First-principles data

UGeSe [No. 139] | r2SCAN | mean atomic volume 22.7 Å^3/atom; vs expt.: volume 21.87 Å³/atom (diffraction)
magnesium manganese telluride MgMn3Te4 [No. 51] | r2SCAN+rVV10 | mean atomic volume 24.6 Å^3/atom
barium tungsten oxide Ba3WO6 [No. 2] | r2SCAN | mean atomic volume 16.7 Å^3/atom
cobalt molybdenum chloride CoMoCl5 [No. 85] | r2SCAN+rVV10 | mean atomic volume 22.3 Å^3/atom
matlockite-type SrClF | r2SCAN | mean atomic volume 19.8 Å^3/atom; vs expt.: volume 19.74 Å³/atom (diffraction)
intermetallic KPbBi [No. 44] | r2SCAN | mean atomic volume 36.5 Å^3/atom
La3Ce4Th4 [I4/mmm] | r2SCAN | mean atomic volume 31.0 Å^3/atom
MgBe2BP2O8(PO4) [No. 5] | HSE06 | mean atomic volume 10.8 Å^3/atom
Tl3PbXeF5 [No. 129] | r2SCAN+rVV10 | mean atomic volume 24.1 Å^3/atom
Tl2PbMgTe4 [I-42m] | HSE06 | mean atomic volume 33.9 Å^3/atom
cesium silver copper bromide Cs2AgCuBr6 [No. 225] | r2SCAN+rVV10 | mean atomic volume 29.2 Å^3/atom
O3-NaCrO2 [No. 166] | r2SCAN+U | mean atomic volume 10.2 Å^3/atom
PbGeS3 [No. 64] | r2SCAN | mean atomic volume 27.3 Å^3/atom
intermetallic LiLaMgAu [No. 216] | r2SCAN | mean atomic volume 22.8 Å^3/atom
barium palladium fluoride BaPdF6 [No. 166] | r2SCAN | mean atomic volume 14.5 Å^3/atom
tantalum vanadium nitride Ta4V2N3 [No. 12] | r2SCAN | mean atomic volume 12.4 Å^3/atom
RuMoCl6 [R32] | r2SCAN+U+rVV10 | mean atomic volume 23.3 Å^3/atom
Li5AsSe [P4/mmm] | r2SCAN | mean atomic volume 15.9 Å^3/atom
PbC6ClF [P1] | r2SCAN+rVV10 | mean atomic volume 14.1 Å^3/atom
alpha-SnS [No. 62] | r2SCAN | mean atomic volume 25.6 Å^3/atom; vs expt.: volume 24.19 Å³/atom (diffraction)
ZnWO4 [P63mc] | PBE | mean atomic volume 26.5 Å^3/atom; vs expt.: ZnWO4 (P2/c): volume 11.03 Å³/atom (diffraction)
tellurohauchecornite (BiNi9TeS8) | r2SCAN | mean atomic volume 15.1 Å^3/atom
CaLa3Co3C3 [Imm2] | r2SCAN | mean atomic volume 20.3 Å^3/atom
barium tantalum selenide BaTa2Se4 [No. 35] | r2SCAN | mean atomic volume 25.1 Å^3/atom
As2F8 [No. 1] | r2SCAN+D4 | mean atomic volume 14.4 Å^3/atom
cobalt oxide CoO2 [No. 122] | r2SCAN+U | mean atomic volume 19.1 Å^3/atom; vs expt.: CoO2 (Cm): volume 10.12 Å³/atom (diffraction)
manganese silicide Mn3Si [No. 223], spin polarisation off | PBE | mean atomic volume 10.9 Å^3/atom; vs expt.: Mn3Si (Fm-3m): volume 11.71 Å³/atom (diffraction)
Sr2VO3Cl [No. 129] | r2SCAN | mean atomic volume 15.7 Å^3/atom
rubidium thallium antimonide Rb2TlSb3 [No. 160] | r2SCAN+rVV10 | mean atomic volume 36.7 Å^3/atom
gallium vanadium oxide GaV5O10 [No. 2] | r2SCAN+U | mean atomic volume 10.2 Å^3/atom
Ni2CrTiO6 [R3] | r2SCAN | mean atomic volume 9.7 Å^3/atom
CuNiO2 [C2] | r2SCAN+U | mean atomic volume 9.5 Å^3/atom